{"compound": "ZrSiO4", "space_group": "I41/amd", "method": "DFT (LDA)", "calculated largest energy gap near the Fermi level [eV]": 4.427, "calculated ε(lowest unoccupied) − ε(highest occupied) [eV]": 4.427, "measured": "band gap 7.1 eV (estimate from synchrotron-excited luminescence spectra)"}
{"compound": "ZnAlSiN3", "space_group": "#1", "method": "DFT-HSE06", "calculated largest energy gap near the Fermi level [eV]": 4.884, "calculated ε(lowest unoccupied) − ε(highest occupied) [eV]": 4.884}
{"compound": "beta-Sr2SiO4", "system": "substitutional hydrogen on the oxygen site (H_O) (site 3 of 4), 1 of 16 replaced", "method": "DFT-HSE06", "calculated largest energy gap near the Fermi level [eV]": 3.821, "calculated ε(lowest unoccupied) − ε(highest occupied) [eV]": 1.914, "net spin magnetic moment per cell [Bohr magnetons]": 1, "highest spin magnetic moment among all atomic sites [Bohr magnetons]": 0.079}
{"compound": "Sr2ZnWO6", "space_group": "I4/m", "method": "SCAN+rVV10", "calculated largest energy gap near the Fermi level [eV]": 3.398, "calculated ε(lowest unoccupied) − ε(highest occupied) [eV]": 3.398}
{"compound": "Zr3GeO8", "space_group": "#121", "system": "substitutional tungsten on the germanium site (W_Ge), 1 of 4 replaced", "method": "DFT-r2SCAN", "calculated largest energy gap near the Fermi level [eV]": 2.763, "calculated ε(lowest unoccupied) − ε(highest occupied) [eV]": 1.188}
{"compound": "InGaAl2N4", "space_group": "I-42m", "system": "neutral In-on-Al antisite, 40-atom cell", "method": "DFT-HSE06", "calculated largest energy gap near the Fermi level [eV]": 3.047, "calculated ε(lowest unoccupied) − ε(highest occupied) [eV]": 3.047}
{"compound": "Ge3Si3N8", "space_group": "#174", "system": "substitutional carbon on the germanium site (C_Ge), 1 of 6 replaced", "method": "M05", "calculated largest energy gap near the Fermi level [eV]": 5.049, "calculated ε(lowest unoccupied) − ε(highest occupied) [eV]": 5.049}
{"compound": "stannite Cu2ZnSnS4", "system": "substitutional yttrium on the tin site (Y_Sn), 1 of 4 replaced", "method": "DFT-HSE06", "calculated largest energy gap near the Fermi level [eV]": 1.225, "calculated ε(lowest unoccupied) − ε(highest occupied) [eV]": 0.000}
{"compound": "Mg2CuInS4", "space_group": "#121", "system": "substitutional manganese on the copper site (Mn_Cu), 1 of 4 replaced", "method": "DFT-HSE06", "remark": "doubtful: the moment doesn't fit the electron count, so bands are partly filled on this k-mesh", "calculated largest energy gap near the Fermi level [eV]": 1.993, "calculated ε(lowest unoccupied) − ε(highest occupied) [eV]": 0.000, "net spin magnetic moment per cell [Bohr magnetons]": 4.25, "highest spin magnetic moment among all atomic sites [Bohr magnetons]": 4.364}
{"compound": "Cs3As", "space_group": "#185", "system": "neutral missing cesium atom (V_Cs) (next to 3 As and 9 Cs), 24-atom host supercell", "method": "DFT-HSE06", "calculated largest energy gap near the Fermi level [eV]": 0.566, "calculated ε(lowest unoccupied) − ε(highest occupied) [eV]": 0.000}
{"compound": "Pb2STe", "space_group": "#160", "method": "HISS", "calculated largest energy gap near the Fermi level [eV]": 1.536, "calculated ε(lowest unoccupied) − ε(highest occupied) [eV]": 1.536}
{"compound": "Ca2SnO4", "space_group": "#55", "system": "substitutional indium on the calcium site (In_Ca), 1 of 8 replaced", "method": "BLYP", "calculated largest energy gap near the Fermi level [eV]": 2.367, "calculated ε(lowest unoccupied) − ε(highest occupied) [eV]": 0.000, "measured": "undoped Ca2SnO4 (Pbam): band gap 5.05 eV"}
{"compound": "Mg2GeO4", "space_group": "#227", "system": "substitutional silicon on the oxygen site (Si_O), 1 of 32 replaced", "method": "GW (G0W0@r2SCAN)", "calculated largest energy gap near the Fermi level [eV]": 2.509, "calculated ε(lowest unoccupied) − ε(highest occupied) [eV]": 2.509, "measured": "Mg2GeO4 (spinel, Fd-3m): optical gap 5.1 eV (film, spectroscopic ellipsometry)"}
{"compound": "In4GaAl2P7", "space_group": "Imm2", "system": "Se substituting for P (site 3 of 7), 1 in 14", "method": "DFT-HSE06", "calculated largest energy gap near the Fermi level [eV]": 1.677, "calculated ε(lowest unoccupied) − ε(highest occupied) [eV]": 0.000}
{"compound": "BaH2TeO2F4", "space_group": "#31", "method": "DFT-r2SCAN", "calculated largest energy gap near the Fermi level [eV]": 5.448, "calculated ε(lowest unoccupied) − ε(highest occupied) [eV]": 5.448, "measured": "optical gap 5.9 eV"}
{"compound": "CsCuBr3", "space_group": "C2221", "system": "Ag substituting for Cu, 1 in 8", "method": "B3LYP", "calculated largest energy gap near the Fermi level [eV]": 3.191, "calculated ε(lowest unoccupied) − ε(highest occupied) [eV]": 1.051, "measured": "undoped CsCuBr3 (orthorhombic, face-sharing octahedral dimers, C2221): band gap 1.8 eV (powder, 300 K, diffuse reflectance UV-Vis)"}